| Compound | Space group | Case | Theory | Remark | Result | measured |
|---|---|---|---|---|---|---|
| TaWMo2 | P2/m | - | EAM (force field) | - | shear modulus (Hill average) 115.1 GPa; Young's modulus (Hill average) 301.1 GPa; Poisson's ratio (Hill average) 0.308 | - |
| ordered Ge2Sn0.5Si0.5N4 | R3m | neutral point defect V_Ge (4-fold site), pure-element reservoirs, 28-atom supercell | MACE-MPA-0 (machine-learned potential) | - | formation energy 6.0 eV | - |
| ordered Ga0.2Al0.8As | Imm2 | - | HSE06@PBE | - | calculated band gap 2.1 eV | - |
| GeBiTe2 | P2/m | (110) surface, 12.3 Å thick layer | PBEsol | - | work function 4.1 eV | - |
| Ba2HfO4 | I4/mmm | (001) surface, 13.6 Å thick layer | SevenNet-l3i5+D3(BJ) (machine-learned potential) | - | surface energy 0.7 J/m² | - |
| ScIn3Al2N6 | Cm | neutral Al-on-In antisite (site 3 of 3), 36-atom cell | PBE | - | calculated widest gap near the Fermi level 1.401 eV; calculated gap between filled and empty levels 1.401 eV | - |
| ordered Ge0.75Si0.25 | P6_3mc | point defect Al_Ge (next to 1 Ge and 3 Si), -1.6% biaxial strain in the (0001) plane, 1/24 doping | PBEsol | - | lattice constant a 3.903 Å; lattice constant c 13.14 Å; mean distance from the doped site to its 4 nearest neighbours 2.413 Å; change in volume per atom 0.605 % | - |
| corundum-type Cr2O3 | - | neutral point defect Cr_i, supercell size: 40 atoms | rSCAN | - | net spin moment of the cell 0.000 μB; largest spin moment on one atom 2.739 μB | - |
| GeSc2Te4 | I-4m2 | (100) surface, 11.7 Å thick layer | PBEsol | - | ionization energy 4.8 eV | - |
| Ga2Te2ClI | P2/m | - | PBE+D3(BJ) | - | lattice constant a 5.969 Å; lattice constant b 4.118 Å; lattice constant c 15.23 Å; density 4.943 g/cm³; mean distance to the nearest neighbour 2.487 Å; β of the conventional cell 90.17 ° | - |
| 4H-SnS2 | - | atomically thin sheet, 3 monolayers | LDA | - | calculated band gap 1.1 eV | bulk SnS2 (4-layer polytype, P63mc): band gap 2.22 eV (optical absorption) |
| Fe2Co5 | C2/m | (100) surface, 11.8 Å thick layer | r²SCAN | - | work function 4.1 eV | - |
| Te2Se | C2 | - | PBE+D3 | - | volume 31 Å³ per atom | - |
| WPb2 | P6222 | - | AM05 | - | density of states within about 0.2 eV of the Fermi level 0.594 states/eV per atom | - |
| Ta2V3Mn | R-3m | point defect Nb_V, substituted fraction x = 1/12 | PBEsol | - | substitution energy 0.8 eV | - |
| RuSeTe | Pmn21 | neutral Se interstitial, 24-atom cell | HSE06@PBE | - | calculated widest gap near the Fermi level 0.819 eV; calculated gap between filled and empty levels 0.819 eV | - |
| InGa3Se4 | P3m1 | neutral Ga vacancy (site 3 of 3), 32-atom cell, from the pure elements | PBE+D3(BJ) | doubtful | formation energy 2.5 eV | - |
| zinc-blende GaP | F-43m | (110) surface, 9.7 Å film | PBE0@PBE | - | calculated band gap 2.3 eV | bulk GaP (F-43m): band gap 2.2 eV (surface-barrier photoresponse) |
| Zn2STe | P3m1 | - | PBE | - | volume 25 Å³ per atom | - |
| MoWReS6 | Cm | - | PBE+D3(BJ) | - | energy of mixing from Mo2ReS6 and W2ReS6 in the Cm structure -0.852 meV/atom | - |
| Nb3AlCN3 | Pmm2 | B substituting for C, 1 in 4 | SevenNet-l3i5 (machine-learned potential) | - | substitution energy 0.0 eV | - |
| Al8N2As4SbP | Fmm2 | - | MACE-MPA-0 (machine-learned potential) | - | formation energy -0.5 eV per atom | - |
| SrAu2 | P6/mmm | (11-20) surface, 7.2 Å thick layer | r2SCAN+rVV10 | - | density of states within about 0.2 eV of the Fermi level 0.283 states/eV per atom | - |
| Ca2NF | R-3m | (11-20) surface, 5.3 Å film | PBE | - | mean distance to the nearest neighbour 2.316 Å; distance between the film's outermost nuclei 3.350 Å; shortest distance between two atoms 2.241 Å | - |
| ordered Hf0.75Zr0.25O2 | Pmm2 | neutral point defect Zr_Hf (site 1 of 2), pure-element reservoirs, 48-atom supercell | AM05 | doubtful: it includes the strain energy of another functional's geometry | formation energy 0.3 eV | - |
| Al12As9SbP2 | Pm | - | LDA | - | hole mass (harmonic mean over directions) 0.246 m_e | - |
| wurtzite CuCl | - | (11-20) surface, 5.7 Å thick layer | PBE | - | mean distance to the nearest neighbour 2.249 Å; distance between the film's outermost nuclei 4.405 Å; shortest distance between two atoms 2.237 Å | - |
| rock-salt InTe | - | (001) surface, 9.4 Å thick layer | PBE | - | mean distance to the nearest neighbour 3.118 Å; distance between the film's outermost nuclei 6.658 Å; shortest distance between two atoms 3.090 Å | - |
| CaAu2Cd | Fm-3m | (110) surface, 9.7 Å thick layer | r²SCAN | doubtful | density of states within about 0.2 eV of the Fermi level 0.467 states/eV per atom | - |
| Ti7NbC4 | R3m | point defect Cl_C (next to 1 Nb and 5 Ti), doped with 25% chlorine | PBEsol | - | density of states within about 0.4 eV of the Fermi level 0.731 states/eV per atom | - |
| MgCu2O3 | Pmmn | (010) surface, 4.8 Å film | PBE | doubtful | magnetic moment 0.2 μB per atom | - |
| ordered In0.25Ga0.75Se0.75S0.25 | P3m1 | neutral point defect S_i, pure-element reservoirs, 32-atom supercell | PET-OMat-S+D3(BJ) (machine-learned potential) | - | formation energy -0.1 eV | - |